DFT results

We ran r2SCAN+rVV10 shifted to the HSE06 gap on C14H14N4O3S (P2_1, no. 4) and found that its onset of direct absorption at 1 per μm is 3.89 eV, its calculated onset above band gap is 0.15 eV, its onset of direct absorption at 10 per μm is 4.18 eV, its direct absorption at 589 nm is 0.00 per μm and its efficiency of an ideal solar cell 0.5 μm thick by direct absorption is 0.2 %.
When ordered Hf0.5Zr0.5Au3 (Pmm2, no. 25) is calculated with DFT (r2SCAN), the electrons per atom (filled shells, Hf 5d) is 3.1, the band centre from the Fermi level (filled shells, Hf 5d) is -3.28 eV, the electrons per atom (filled shells, Zr 4d) is 3.1, the band centre from the Fermi level (filled shells, Zr 4d) is -3.04 eV, the electrons per atom (filled shells, Au 5d) is 9.6 and the band centre from the Fermi level (filled shells, Au 5d) is -5.10 eV.
We ran DFT (r2SCAN) on half-Heusler YNiBi and found that its gap slope with pressure is 3.8 meV/GPa, its calculated gap slope with log volume is -0.33 eV, its calculated least direct gap slope with log volume is -8.27 eV and its hydrostatic bulk modulus is 87.6 GPa.
We ran DFT (r2SCAN) on NH4Sb4F13 (I-4, no. 82) and found that its mean Bader basin volume (N) is 14.6 Å³, its mean Bader basin volume (H) is 2.8 Å³, its mean Bader basin volume (Sb) is 18.0 Å³ and its mean Bader basin volume (F) is 15.0 Å³.
We ran r2SCAN shifted to the HSE06 gap on LaScTcO6 (C2) and found that its calculated onset above band gap is 0.04 eV, its onset of direct absorption at 10 per μm is 1.83 eV, its direct absorption at 589 nm is 16 per μm and its efficiency of an ideal solar cell 0.5 μm thick by direct absorption is 19.6 %.
When Ba2PtCuAl4 (Amm2, no. 38) is calculated with DFT (r2SCAN) (remark: metallic, and in good metals electrons carry most of the heat), the bulk over shear modulus is 1.71, the longitudinal sound speed is 4.21 km/s, the transverse sound speed is 2.41 km/s, the mean sound speed is 2.68 km/s, the Debye temperature is 276 K and the minimum lattice thermal conductivity is 0.60 W/(m K).
As measured, Zr7Ni10 (Cmce) has a formation enthalpy of -886.9 kJ/mol, or -0.5407 eV/atom (experimental value quoted from Henaff et al.). We ran DFT (r2SCAN) on Zr7Ni10 (Cmce, no. 64) and found that its formation energy is -0.43 eV per atom.
We ran r2SCAN+U on Tl2NpBr2Cl4 (C2/m) and found that its formation energy is -1.62 eV per atom.
We ran DFT (r2SCAN) on Cs2Sr(SeO3)2 (R-3m, no. 166) and found that its mean Bader charge (Cs) is 0.88 e, its mean Bader charge (Sr) is 1.66 e, its mean Bader charge (Se) is 1.94 e and its mean Bader charge (O) is -1.22 e.
We ran r2SCAN+rVV10 on Rb3Mg2HgCl9 (P-3m1, no. 164) and found that its formation energy is -2.01 eV per atom.
When KBeGaAs2 (C2/m) is calculated with DFT (r2SCAN), the formation energy is -0.46 eV per atom.
We ran r2SCAN+U+rVV10 on NaPb2MnCl8 (P2/m, no. 10) and found that its sizes of spin moments (with spin-orbit coupling, Mn) is 4.19 μB and its net spin moment (with spin-orbit coupling) is 4.00 μB per formula unit.
We ran DFT (r2SCAN) on KTP-type RbSc(AsO4)F and found that its electron mass (along b) is 0.64 m_e, its electron mass (along c) is 0.68 m_e and its electron mass (along a) is 0.75 m_e.
We ran DFT (r2SCAN) on HfMoMn (Imma, no. 74) and found that its bulk modulus is 164 GPa.
When CuFeCl5 (P-1, no. 2) is calculated with r2SCAN+U+rVV10, the hole mass (at 27° from [111]) is 3.2 m_e, the hole mass (at 5° from [1−1−1]) is 6.6 m_e and the hole mass (at 4° from [1−11]) is 10 m_e.
Measurements on As2O3 (amorphous) find a density of 3738 kg/m³ (298 K). Measurements on As2O3 (phase not stated) find a cohesive energy of 4.16 eV per atom (heats of formation). When As2O3 (C2) is calculated with r2SCAN+rVV10, the energy above hull is 15 meV/atom, the cohesive energy is 4.22 eV/atom and the density is 3.98 g/cm³.